EAM (force field) run on hcp Al [P6₃/mmc, No. 194] finished: volume = 17 A^3/atom [measured: Al (Fm-3m): volume 16.41 Å³/atom (diffraction)]
RPBE run on IrAl₅ [R-3c, No. 167], (0001) in-plane biaxial strain of +0.8% finished: volume = 15 A^3/atom